DFT results

ZrSn<sub>3</sub>S<sub>4</sub>Se<sub>4</sub> (space group P3m1, no. 156)
functional: DD-r²SCANH
computed smallest direct gap: 1.226 eV

Ti<sub>2</sub>CSi MAX phase
functional: mBEEF
remark: doubtful
mean density of states in a window of roughly ±0.2 eV centred on E<sub>F</sub>: 0.372 states/eV per atom

LiIrBi<sub>2</sub>O<sub>6</sub> (space group R3, no. 146)
functional: DFT (PBEsol)
mean density of states in a window of roughly ±0.2 eV centred on E<sub>F</sub>: 0.458 states/eV per atom

GaInN2 (space group Pmn21)
functional: TPSSh
computed E<sub>gap</sub>: 0.91 eV
observed: In0.5Ga0.5N (alloy, wurtzite, P63mc): band gap 1.75 eV (film, 295 K, optical absorption)